Calculated properties

crystal	space group	system	method	remark	result	measured
WCoGe	P-62m	-3% biaxial strain parallel to (10-10)	DFT-PBEsol	-	density of states N(E) averaged over approximately E_F ± 0.2 eV 1.148 states/eV per atom; largest atomic spin magnetic moment 0.000 μB; mean in-plane stress σ_∥ (positive = tensile) -10.62 GPa	-
HfZr2TiSi4	Pmm2	12 GPa	r²SCAN+rVV10	-	density of states N(E) averaged over approximately E_F ± 0.2 eV 0.425 states/eV per atom	-
BaSrNbZrO6	Pmmm	-	DFT-r2SCAN	-	density of states N(E) averaged over approximately E_F ± 0.2 eV 0.257 states/eV per atom	-
IrRh2	P-3m1	-2.4% biaxial strain parallel to (0001)	optB88-vdW	-	density of states N(E) averaged over approximately E_F ± 0.2 eV 1.181 states/eV per atom	-
Si5CGe4	R3m	uniaxial strain ∥ [1-100]: +2%	DFT-PBEsol	-	density of states N(E) averaged over approximately E_F ± 0.2 eV 0.078 states/eV per atom; strain energy E_s 2.805 meV atom⁻¹; uniaxial normal stress (compression negative) 2.295 GPa	-
Ti4CN3	Pm-3m	2.5 GPa	DFT-PBEsol	-	density of states N(E) averaged over approximately E_F ± 0.2 eV 0.360 states/eV per atom	-
VSn2S6	-	atomically thin sheet	WC	doubtful	density of states N(E) averaged over approximately E_F ± 0.2 eV 0.418 states/eV per atom	-
RuCoAl2	P4/mmm	-	DFT-r2SCAN	-	density of states N(E) averaged over approximately E_F ± 0.2 eV 0.465 states/eV per atom; average band velocity magnitude at E_F 4.569 10⁵ m/s	-
CuSiO3	Pmn2_1	0.5 GPa	DFT (LDA)	-	density of states N(E) averaged over approximately E_F ± 0.2 eV 0.333 states/eV per atom	-
W4NS	I-4m2	-	DFT-PBE	-	density of states N(E) averaged over approximately E_F ± 0.2 eV 0.842 states/eV per atom	-
Ni2TlSe2	I4/mmm	-	DFT-PBE	-	density of states N(E) averaged over approximately E_F ± 0.2 eV 0.991 states/eV per atom; polarization-averaged intraband plasma energy 3.814 eV; Drude plasma frequency for light polarized in the basal plane 4.248 eV; bare c-axis plasma frequency ω_p,c 2.747 eV; directionally averaged resistivity–mean free path product 12.11 10⁻¹⁶ Ω m²; basal-plane ρλ 9.936 10⁻¹⁶ Ω m²	plasma energy 4.51 eV (roughly, in the basal plane, with narrow and broad Drude terms together, at 300 K, by optical reflectance, on a single crystal), plasma energy 4.51 eV (single crystal, in the basal plane, 300 K, reflectance)
TiTaGeSi3	C2	6 GPa	DFT-PBEsol	-	density of states N(E) averaged over approximately E_F ± 0.2 eV 0.247 states/eV per atom	-
β-SrSi2	-	-	DFT-PBEsol	-	density of states N(E) averaged over approximately E_F ± 0.2 eV 0.310 states/eV per atom	-
AuAl	P4/mmm	in the unit cell of AuIn	DFT-PBEsol	-	density of states N(E) averaged over approximately E_F ± 0.2 eV 0.309 states/eV per atom; average band velocity magnitude at E_F 11.61 10⁵ m/s	-
CoTi	Pm-3m	-	AM05	not the ground state	density of states N(E) averaged over approximately E_F ± 0.2 eV 1.295 states/eV per atom; spin polarisation in the vicinity of the Fermi level -2.50 %; largest atomic spin magnetic moment 0.358 μB	-
orthorhombic TiPd martensite	-	uniaxial strain ∥ [010]: +4.5%	DFT (LDA)	-	density of states N(E) averaged over approximately E_F ± 0.2 eV 1.443 states/eV per atom; average band velocity magnitude at E_F 2.531 10⁵ m/s; strain energy E_s 19.63 meV atom⁻¹; uniaxial normal stress (compression negative) 7.219 GPa	-